wurtzite MgTe
functional: GW (G0W0 from PBE)
calculated Eg^dir: 3.610 eV
measured: band gap = 3.49 eV (β, wurtzite, direct)

YScO3 (P63/mmc)
functional: DFT (PBEsol)
calculated Eg^dir: 3.134 eV

WO3 (P1), -2.25% (001) biaxial strain
functional: BLYP
remark: doubtful
hole eff. mass (directional harmonic avg.): 2.891 m_0

TiCo (Pm-3m)
functional: DFT (PBEsol)
average vF: 3.278 10⁵ m/s
spin polarization near EF: 9.75 %
largest local magnetic moment (spin contribution): 0.693 μ_B

ordered Sn0.625Si0.375 (P3m1)
functional: DFT (PBEsol)
V/N: 28.5 Å³/atom

Na2Hg2CSe (P-6m2)
functional: DFT (r2SCAN)
DOS near EF (about ±0.2 eV): 0.203 states/eV per atom

Na3MgYSe4 (P-43m)
functional: HSE06@PBE
calculated band gap: 2.97 eV

ordered W0.4Mo0.6 (R-3m), at 10 GPa
functional: PET-OMAD-S (machine-learned potential)
V/N: 15.4 Å³/atom

ordered Sn0.5Si0.5C (P3m1)
functional: DFT (PBEsol)
static relative permittivity: 12.0

Ge2As2Te5 (P-3m1), -1% uniaxial deformation along [11-20]
functional: rev-vdW-DF2
E_strained − E_unstrained: 0.657 meV/atom
axial stress under uniaxial loading (tensile positive): -0.772 GPa

CuSn4 (Ccce)
functional: vdW-DF
DOS near EF (about ±0.2 eV): 0.532 states/eV per atom

calcite-type GaBO3 (R-3c), +3% (0001) biaxial strain
functional: DFT (PBEsol)
cell parameter a: 4.728 Å
unit-cell parameter c: 13.86 Å
ρ: 4.774 g/cc
mean distance to the closest neighbouring atom: 1.523 Å
minimum first-shell coordination distance d_min of O: 1.396 Å
longest O–X distance (X = first-shell neighbor): 1.396 Å
measured: unstrained GaBO3 (R-3c): a = 4.571, c = 14.192 Å (single crystal, 293 K, single-crystal X-ray diffraction)

ZnGeN2 (R3m)
functional: AM05
lowest optical-branch frequency at the BZ center (negative for an imaginary mode): 115.6 1/cm

WMoN (I41md), uniaxial [110] strain of +2%, laterally clamped
functional: DFT (PBEsol)
DOS near EF (about ±0.2 eV): 0.628 states/eV per atom
E_strained − E_unstrained: 7.993 meV/atom
axial stress under uniaxial loading (tensile positive): 10.86 GPa

tetragonal BaO2 (I4/mmm)
functional: DFT (PBE)
remark: without LO-TO splitting
highest Γ-point phonon frequency: 875 1/cm
measured: highest zone-centre phonon = 843 cm⁻¹ (powder, Raman)

SiSn (Pm-3m)
functional: GFN1-xTB (tight binding)
V/N: 17.2 Å³/atom